Calculated properties

We ran PBE+U on tetragonal EuAu4Sn2 intermetallic (#140) and found that its largest on-site spin moment is 6.750 μB.
When perovskite RbMnF3 (+2% biaxial strain in the (001) plane) is calculated with r²SCAN0, the largest on-site spin moment is 4.649 μB.
We ran DFT (PBE) on orthorhombic Fe3TlSn intermetallic (#62) and found that its largest on-site spin moment is 2.410 μB.
We ran SCAN on orthorhombic MgNi2O4 (magnesium nickel oxide) (#70) (on the lattice of MgMn2O4) and found that its largest on-site spin moment is 0.956 μB.
When orthorhombic Ag2NiGe2O6 (#43) is calculated with DFT (r2SCAN), the largest on-site spin moment is 1.650 μB.
When corundum V2O3 is calculated with DFT (r2SCAN), the largest on-site spin moment is 1.230 μB. Experimentally, it has an ordered moment of 1.2 μB (for V).
We ran DFT (r2SCAN) on monoclinic CrFeP2O8 (#11) and found that its largest on-site spin moment is 4.160 μB.
When Ru2Co2Cu3Al7 (P4mm) (at 12 GPa) is calculated with MS2 (remark: doubtful), the largest on-site spin moment is 0.631 μB.
We ran DFT (LDA) on rosiaite-type NiSb2O6 (P-31m) and found that its largest on-site spin moment is 1.572 μB. Measurements on NiSb2O6 (P42/mnm) find an ordered moment of 1.6 μB (for Ni, 1.5 K, neutron powder diffraction).
We ran DFT (PBE) on rhombohedral PbFe2TiO6 (lead iron titanium oxide) (#146) (on the lattice of PbFe2SnO6) and found that its largest on-site spin moment is 3.945 μB.
We ran DFT (PBE) on Lu4Mn7Ge6 (Im-3m) and found that its largest on-site spin moment is 3.320 μB.
We ran DFT (LDA) on cubic Fe (#225) (remark: doubtful) and found that its largest on-site spin moment is 0.000 μB. When Fe (γ, Fm-3m) is measured, the ordered moment is 0.7 μB (for Fe, neutron diffraction).
We ran hybrid DFT (HSE06) on hexagonal MoVSe4 (molybdenum vanadium selenide) (#187) (-2.25% biaxial strain in the (0001) plane) and found that its largest on-site spin moment is 1.230 μB.
We ran DFT (r2SCAN) on monoclinic NaFeAs2O7 (#5) and found that its largest on-site spin moment is 4.180 μB.
We ran PBE+U on orthorhombic CuVSiO4 (#63) and found that its largest on-site spin moment is 1.960 μB.
We ran DFT (PBE) on orthorhombic FeCoF4 (iron cobalt fluoride) (#65) (-2.4% uniaxial strain along [010], other dimensions held) and found that its largest on-site spin moment is 3.621 μB.